Simulation summary

* cubic La₃InBr₃ (Pm-3m): r²SCAN+rVV10 shear modulus G 24 GPa, tensile modulus 60 GPa
* higher manganese silicide Mn₄Si₇: PBEsol formation energy per atom -0.53 eV per atom; vs experiment: formation enthalpy -308.5 kJ/mol (298 K)
* orthorhombic Cs₂Ag₂ZrTe₄ (C222): G0W0 with the Bethe-Salpeter equation (from r²SCAN) (remark: estimated for the indirect exciton, with the direct one at 2.50 eV) calculated Eg^opt (G0W0+BSE) 2.14 eV
* monoclinic Zn₂TiO₄ (C2/m): HSE06 average volume per atom 11.6 A^3/atom; vs experiment: Zn2TiO4 (P4322): volume 10.81 Å³/atom (diffraction)
* cubic Pr₃Ni₆Si₂ (Im-3m), (510) surface plane, spin-paired calculation: r2SCAN surface energy γ 1.40 J/m2
* hexagonal Mg₁₄AlSb (P-6m2): r2SCAN formation energy per atom -0.02 eV per atom
* triclinic Al₇Ru₈IrO₃₂ (P-1): r2SCAN average volume per atom 9.9 A^3/atom
* triclinic Y₁₁NbF₃₆ (P1): HSE06 calculated band-gap energy 3.34 eV
* BaIn2O4 (P21/c): r2SCAN average volume per atom 14.8 A^3/atom; vs experiment: volume 14.68 Å³/atom (diffraction)
* hexagonal Nb₃₆N₃₇ (P-6m2), spin-paired calculation: r2SCAN average volume per atom 10.7 A^3/atom
* cubic Cu₆TiVSe₈ (F-43m): r2SCAN density 5.20 g/cm³, formation energy ΔEcp relative to the most competing phases -3 meV atom⁻¹, atomisation energy per atom 3.92 eV per atom, DOS at the Fermi level 0.53 per eV per atom
* rhombohedral BiInSe₃ (R3m): r²SCAN+rVV10 shear modulus G 15 GPa, tensile modulus 39 GPa